cubic titanium nitride (100) on orthorhombic lead bromide (100) by r2SCAN+rVV10 → minimum distance across the interface d_min 2.75 Å, interface dipole (ID) -2.00 eV
α-V2C(110) on hexagonal tungsten carbide (10-10) by r2SCAN+rVV10 → work per unit area to separate the interface into two free surfaces 5.40 J m⁻², minimum distance across the interface d_min 1.85 Å, Φ(film) − Φ(substrate) -1.68 eV
tetragonal rubidium tetrafluoroaluminate (001) on tetragonal thallium tetrafluoroaluminate (001) by r2SCAN+rVV10 with HSE06 band edges → VBO (film − the substrate) -2.23 eV, CBO (film − the substrate) 2.17 eV
hexagonal strontium(10-10) on fcc copper(110), fit 3 by r2SCAN+rVV10 → work per unit area to separate the interface into two free surfaces 2.12 J m⁻², minimum distance across the interface d_min 2.84 Å, Φ(film) − Φ(substrate) -1.89 eV
B2 ErMg(100) on titanium disilicide (111) (Fddd) by r2SCAN+rVV10 → work per unit area to separate the interface into two free surfaces 3.20 J m⁻², minimum distance across the interface d_min 2.71 Å, Φ(film) − Φ(substrate) -1.48 eV
monolayer MoSSe (Se side down) on CoSi2(110) by r2SCAN+rVV10 → work of separation without relaxation 0.581 J m⁻², monolayer–substrate separation 2.91 Å, contact work function 5.04 eV, vacuum-level shift ΔE_vac upon sheet adsorption 0.164 eV
hexagonal ruthenium(0001) on rhombohedral sodium nitrate (0001), fit 2 by r2SCAN+rVV10 (remark: this method failed a lab check: work of separation) → work per unit area to separate the interface into two free surfaces 0.905 J m⁻²
cubic sodium bromide (100) on β-NaN3(01-12) by r2SCAN+rVV10 with HSE06 band edges → VBO (film − the substrate) -0.455 eV, CBO (film − the substrate) -0.352 eV
Ge/Zn0.25Cd0.625Mg0.125S on Ge(110) by HSE06 + SOC → VBO (first layer − the second layer) 2.11 eV, theoretical bandgap of the first layer 0.716 eV, theoretical bandgap of the second layer 2.55 eV
rock-salt magnesium oxide (100) on cubic potassium chloride (100) by r2SCAN+rVV10 with HSE06 band edges → VBO (film − the substrate) 0.967 eV, CBO (film − the substrate) 1.07 eV
Fm-3m Pb(100) on P4/nmm PrOCl(001) by r2SCAN+rVV10 (remark: this method failed a lab check: work of separation) → work per unit area to separate the interface into two free surfaces 0.244 J m⁻²
I4mm BaSrTi2O6(110) [perovskite (100)] on Fd-3m Co3O4(100) by r2SCAN+rVV10 with HSE06 band edges → VBO (film − the substrate) 0.335 eV, CBO (film − the substrate) 0.439 eV
hexagonal titanium monoselenide (10-10) on cubic titanium nitride (100) by r2SCAN+rVV10 → work per unit area to separate the interface into two free surfaces 0.798 J m⁻², minimum distance across the interface d_min 2.72 Å, Φ(film) − Φ(substrate) 1.11 eV
α-CdP2(100) on α-BiTaO4(010) by r2SCAN+rVV10 with HSE06 band edges → VBO (film − the substrate) 2.03 eV, CBO (film − the substrate) -0.0657 eV
stack of two MnPSe3 monolayers by r2SCAN+rVV10 (remark: this method failed a lab check: work of separation) → energy per unit area required to separate the layers 0.256 J m⁻²
tetragonal barium peroxide (001) on orthorhombic ruthenium diphosphide (101) by r2SCAN+rVV10 with HSE06 band edges → VBO (film − the substrate) -0.602 eV, CBO (film − the substrate) 2.21 eV
4H-SiC covered by Ta0.8Ti0.2O2.4 by dielectric-dependent PBE0 (remark: a learned potential made the glass) → theoretical gate dielectric bandgap 5.44 eV
tetragonal Ti5Si4(001) on cubic RuGe(100) by r2SCAN+rVV10 → minimum distance across the interface d_min 2.33 Å, interface dipole (ID) -0.647 eV
monoclinic La2Si2O7 [P21/c, monoclinic] by DFT (r2SCAN) → electronic part of the relative permittivity at the r²SCAN level 3.21
hexagonal lanthanum(0001) on cubic iron(110) by r2SCAN+rVV10 → work per unit area to separate the interface into two free surfaces 3.13 J m⁻², minimum distance across the interface d_min 2.71 Å, Φ(film) − Φ(substrate) -1.65 eV
LaVGe3 [P63/mmc] by DFT (r2SCAN) → formation energy -0.64 eV atom⁻¹
film of hcp thallium(0001) on rhombohedral In5Cl9(01-12), fit 2 by r2SCAN+rVV10 with HSE06 band edges (remark: this method failed a lab check: a barrier's change between two metals on one substrate) → n-type SBH 0.485 eV, p-type SBH 3.20 eV
cubic ScIr3B [Pm-3m, cubic] by DFT-PBEsol → bulk modulus B 260 GPa
alpha-ZnMoO4 by hybrid DFT (HSE06) → theoretical Eg 5.10 eV; vs observed: optical gap = 3.96 eV (roughly, as the cut-off of a 2 mm thickness, at an unstated temperature, by optical transmission, on a single crystal)